## γ-gallium monoselenide, +2.4% strain along [1-100], no Poisson relaxation
r2SCAN+D3(BJ) results
computed direct gap Eg,dir: 1.172 eV
measured: unstrained GaSe (R3m): band gap 2.1 eV (Photoluminescence)

## A15 Cr3Ge, under uniaxial strain of +1% in the [111] direction
mBEEF results
V/N: 11.5 Å³/atom